Simulation summary

Compound, Space group, Case, Theory, Remark, Result, observed
monoclinic Na2SrI4, "C2/m, #12", -, DFT-LDA, -, directionally averaged hole effective mass (harmonic mean) 0.960 m_e, -
Pt2Mo-type MoNi2, Immm, -, DFT (r2SCAN), -, bulk modulus 254 GPa, -
CaMnS2O8, C2/m, -, B3LYP, -, magnetic moment per atom 0.42 μ_B/atom, -
SrCa4CdSe6, C2/m, "-3.6% biaxial strain in the (010) plane, other dimensions held", hybrid DFT (HSE06), -, calculated bandgap energy 2.96 eV, -
Hf2GaO, R3m, -, hybrid DFT (HSE06), -, calculated bandgap energy 0.00 eV, -
monoclinic Mg2CdZnSe2S2, "Cm, #8", -, vdW-DF-C09, -, electron effective mass m* 0.17 m_e, -
L12 AlCu3, Pm-3m, -, rVV10, -, lowest Γ-point phonon frequency excluding acoustic modes (imaginary reported as negative) 153.1 cm⁻¹, -
tetragonal Ta2VC3, "P4/mmm, #123", -, OFR2, -, DOS within ~0.4 eV of E_F 0.442 states/eV per atom, -
monoclinic Sc2MoAlGa2, "C2/m, #12", -, PET-OMAD-S (machine-learned potential), -, S-wave velocity of the polycrystalline material 3.133 km/s; elastic-constant Debye temperature T_D 401.9 K, -
tetragonal Gd2BiO2, "I4/mmm, #139", "uniaxial [001] strain of +1%, laterally clamped", PBEsol+SOC, -, magnetic moment per atom 2.77 μ_B/atom, -
tetragonal Fr2WOCl5, "I4mm, #107", -, HSE12, "doubtful: the average over energy may be far from the value at the Fermi level itself, and can even change the other way", DOS within ~0.2 eV of E_F 0.486 states/eV per atom, -
hexagonal ReTe2, "P-6m2, #187", -, TPSS, -, DOS within ~0.2 eV of E_F 0.753 states/eV per atom, -
orthorhombic Ta6Cu3Ag, "Amm2, #38", -, hybrid DFT (HSE06), -, DOS within ~0.2 eV of E_F 0.465 states/eV per atom, -
cubic InTe, "Fm-3m, #225", "uniaxial [111] strain of -3%, laterally clamped", hybrid DFT (HSE06), without LO-TO splitting, highest Γ-point phonon frequency 90 cm⁻¹, -
Lu2BiAsO8, C2, -, DFT (PBEsol), -, lowest Γ-point phonon frequency excluding acoustic modes (imaginary reported as negative) 71.87 cm⁻¹; direction-averaged optical dielectric constant 5.340; directionally averaged long-wavelength refractive index 2.311, -
rhombohedral InAl4P2Sb3, "R3m, #160", -, PET-OMat-S (machine-learned potential), -, bulk modulus 53 GPa, -
orthorhombic Zr2Co2Ni, "Immm, #71", -, EAM (force field), -, lowest Γ-point phonon frequency excluding acoustic modes (imaginary reported as negative) 70.32 cm⁻¹, -
Ru2InSn, P4/mmm, -, DFT (PBEsol), -, lowest Γ-point phonon frequency excluding acoustic modes (imaginary reported as negative) 104.5 cm⁻¹; phonon contribution to the basal-plane electrical resistivity at 300 K 6.835 micro-ohm cm; phonon-limited resistivity along the c axis at 300 K 6.300 micro-ohm cm; electron-phonon coupling constant λ 0.195; electronic mean free path ℓ at 300 K 19.68 nm, -
Hg5SSe2Te2, R3m, -, PET-OMAD-S+D3(BJ) (machine-learned potential), -, atomic volume 29.3 A^3/atom, -
monoclinic Ti3Se2S4, "C2/m, #12", -, BEEF-vdW, -, calculated bandgap energy 0.00 eV, -
wurtzite BP, P63mc, +1% uniaxial strain along [11-20], r²SCANh, -, calculated minimum vertical band gap 3.380 eV, "BP (F-43m): smallest direct gap = 4.25 eV (film, photo- and electroreflectance)"
Ag2PbTiS2Se2, C2, -, DFT (PBEsol), -, formation energy -0.53 eV atom⁻¹, -
trigonal In2GaN3, "P-3m1, #164", -, PET-OMAD-S (machine-learned potential), -, atomic volume 11.5 A^3/atom, -
tetragonal SrCa3Au2Sb2, "P-4m2, #115", -, DFT (r2SCAN), -, directionally averaged hole effective mass (harmonic mean) 0.101 m_e; ω_max(Γ) of the simulation cell 212.7 cm⁻¹; ΔH_mix relative to Sr2AuSb (Fm-3m) and Ca2AuSb (Fm-3m) 9.259 meV per atom, -